WMoS3Se [Cm] by PET-MAD-S 1.6 (machine-learned potential) (remark: doubtful: it includes the strain energy of another functional's geometry) → ΔH_f -0.9 eV/atom
Bi2Sb2Se3Te3 [No. 12] by HSEsol (remark: doubtful: it includes the strain energy of another functional's geometry) → mixing enthalpy with respect to C2/m Sb4Se3Te3 and C2/m Bi4Se3Te3 -2.103 meV/atom
CuBS2 [I-42d] by r²SCAN → unit-cell edge length a 4.989 Å, unit cell dimension c 9.032 Å [experiment: a = 5.044, c = 8.947 Å (powder X-ray diffraction)]
Ga3PAsSb(11-20) [No. 156], film thickness 8.1 Å by MS2 (remark: doubtful: it includes the strain energy of another functional's geometry) → γ_surf 0.6 J m-2